DFT results

## rock-salt AgF (space group Fm-3m)
HSE06+D3 results
computed smallest direct band-gap energy E$_g$,dir: 3.05 eV
experiment: smallest direct gap = 4.63 eV (single crystal, direct transition at zone centre)

## monazite-type lead chromate
hybrid DFT (HSE06) results
computed smallest direct band-gap energy E$_g$,dir: 3.19 eV
experiment: band gap = 2.3 eV

## monoclinic Tl$_2$Hg$_3$Te$_4$ (space group C2/c, monoclinic), r2SCAN+rVV10 optimized structure
B3LYP results
remark: it relaxed far from the starting structure
computed smallest direct band-gap energy E$_g$,dir: 1.63 eV
experiment: optical gap = 0.9 eV (at an unstated temperature)

## TlInP2Se6 (space group P-1), on the r2SCAN+rVV10 structure
r²SCAN0 results
computed smallest direct band-gap energy E$_g$,dir: 3.22 eV

## orthorhombic I (space group Cmce)
B3LYP results
remark: it relaxed far from the starting structure
computed smallest direct band-gap energy E$_g$,dir: 2.54 eV
experiment: band gap = 1.3 eV

## cubic Mg$_3$Al$_2$Si$_3$O$_{12}$ (space group Ia$\bar{3}$d, cubic), structure from r2SCAN relaxation
G₀W₀@HSE06 results
computed smallest direct band-gap energy E$_g$,dir: 9.09 eV
experiment: band gap = 8.7 eV (pyrope, 300 K, normal-incidence specular reflectance)

## B1 silver chloride, structure from r2SCAN relaxation
PBE0 results
computed smallest direct band-gap energy E$_g$,dir: 5.24 eV
experiment: smallest direct gap = 5.15 eV

## zinc-blende beryllium selenide (space group F$\bar{4}$3m, cubic), structure from r2SCAN relaxation
G₀W₀@HSE06 results
computed smallest direct band-gap energy E$_g$,dir: 6.20 eV
experiment: smallest direct gap = 5.5 eV (zincblende, direct gap at zone centre)